Simulation summary

Within r2SCAN, iron replacing copper (FeCu) (4-fold site) in cubic SrCu7O12 (Im-3) (1 in 14) is found to have a unit cell dimension a of 7.266 Å, a mean dopant–neighbour distance over the 4 closest atoms of 1.857 Å and a relative change in volume per atom of 0.490 %. Measurements on undoped LiTaO3 (R3c) find a band gap of 4.8 eV (powder, UV-vis diffuse reflectance). Within r2SCAN+D3(BJ), aluminum replacing lithium (AlLi) in LiNbO3-type LiTaO3 (1 in 8) (remark: doubtful: the moment doesn't fit the electron count, so bands are partly filled on this k-mesh) is found to have a calculated largest Eg near the Fermi energy of 4.148 eV and a calculated E_LUMO − E_HOMO of 0.000 eV. Within r2SCAN, the tetragonal Zr4AuIn3 (110) surface (P4/mmm) (6.6 Å film) is found to have a work function Φ of 3.89 eV. Within PET-OMat-S (machine-learned potential), the orthorhombic RuNi5 (010) surface (Pmmn) (3.7 Å film) is found to have a surface formation energy of 2.26 J/m2. Within PBEsol, triclinic In3Ga3PAs5 (P1) is found to have a ΔE_mix vs. Cm Ga6PAs5 and Cm In6PAs5 of 18.94 meV atom⁻¹. Within HSE06+D3, a 2D form of rhombohedral Sb2SSe2 (R3m) (1 layer) (remark: doubtful) is found to have an EA of 5.02 eV. Within r2SCAN+rVV10, a neutral O vacancy in Ba2YbBiO6 (R-3) (30-atom cell) is found to have a mean density of states in a window of roughly ±0.4 eV centred on EF of 1.278 states/eV per atom. Within PET-OMat-S (machine-learned potential), silver replacing indium (AgIn) (next to 4 Au and 2 Ni) in triclinic NiAu5In4 (P-1) (1 in 12) is found to have a ΔE_sub of 0.78 eV. Within HSE12+SOC, the (11-20) surface of Mg2Zn3S4Te (R3m) (3.9 Å film) is found to have a calculated min. direct gap of 3.733 eV. The (10-10) surface of Ti3Mo3Al2 (R32) (10.2 Å film) was studied in PBEsol, where its mean density of states in a window of roughly ±0.2 eV centred on EF equals 1.065 states/eV per atom. Within TASK, the orthorhombic Al3PAsSb (110) surface (C222_1) (11.0 Å film) is found to have an EA of 3.84 eV. A slab cut parallel to the (110) plane of LaCu2SnSb (about 9 Å thick ({100} on the underlying tetragonal axes)) was studied in HSE06, where its mean density of states in a window of roughly ±0.2 eV centred on EF equals 0.302 states/eV per atom. The (10-11) surface of hcp Ni (P63/mmc) (9.4 Å film) was studied in TASK, where its mean density of states in a window of roughly ±0.2 eV centred on EF equals 1.711 states/eV per atom, its spin polarisation of the electronic states near the Fermi level equals -85.25 % and its largest atomic spin magnetic moment equals 0.849 μB. Within MS1, tetragonal Th2CuAgAs2O2 (P-4m2) is found to have a calculated bandgap energy of 0.00 eV. Within PBEsol, PrCu2Sn2 (P4/nmm) is found to have a heat of formation of -0.41 eV/atom. Within MACE-MPA-0+D3(BJ) (machine-learned potential), monoclinic Ca2HgBr6 (C2/m) is found to have a bulk modulus B of 18 GPa.